Simulation summary

tetragonal KMn$_2$SbSe [I4mm] by r2SCAN+rVV10 => V/N 25.9 Å³ per atom
monoclinic CaZn$_2$AsP [P2/m] by r2SCAN => V/N 19.9 Å³ per atom
tetragonal NaGaSi$_2$N$_4$ [I-4] by r2SCAN+rVV10 => V/N 10.5 Å³ per atom
KPd3IrTe5 [R3m] by r2SCAN+rVV10 => V/N 24.0 Å³ per atom
KLaCdO3 [R3m] by r2SCAN => V/N 17.8 Å³ per atom
α-Hg$_3$S$_2$Cl$_2$ by r2SCAN => V/N 26.5 Å³ per atom [observed: volume = 25.52 Å³/atom (diffraction)]
tetragonal KAuCdPo$_2$ [I-4m2] by r2SCAN+rVV10 => V/N 31.5 Å³ per atom
Cu3Al [Pmmn] by r2SCAN => V/N 12.0 Å³ per atom
tetragonal Nb$_3$Os [P4/mmm] by r2SCAN => V/N 16.8 Å³ per atom [observed: Nb3Os (Pm-3n): volume = 16.79 Å³/atom (diffraction)]
tetragonal Na$_2$ZnCl$_4$ [I-42m] by r2SCAN => V/N 25.2 Å³ per atom
Tl2Te2Br [Amm2] by r2SCAN+rVV10 => V/N 35.7 Å³ per atom
rhombohedral Lu$_2$ZrS [R-3m] by r2SCAN => V/N 23.6 Å³ per atom
orthorhombic Ti$_3$ZnN [Cmcm] by r2SCAN => V/N 13.5 Å³ per atom
orthorhombic NaCaGaAs$_2$ [Cmc2$_1$] by HSE06 => V/N 22.7 Å³ per atom
orthorhombic LaSnSb$_2$ [C222$_1$] by r2SCAN+rVV10 => V/N 29.7 Å³ per atom
Hg2SO4 [C2] by r2SCAN+rVV10 => V/N 17.2 Å³ per atom [observed: Hg2SO4 (P2/c): volume = 16.59 Å³/atom (295 K, diffraction)]